SrSeO3 (Pnma) was studied in HSE06+D3, where its theoretical band gap E_g equals 5.33 eV.
Within DD-r2SCANH with spin-orbit coupling, Y2Mo4O15 (P21/c) is found to have a theoretical band gap E_g of 6.21 eV. Experiment gives Y2Mo4O15 (P21/c) a band gap of 3.5 eV (monoclinic, powder, UV-vis diffuse reflectance).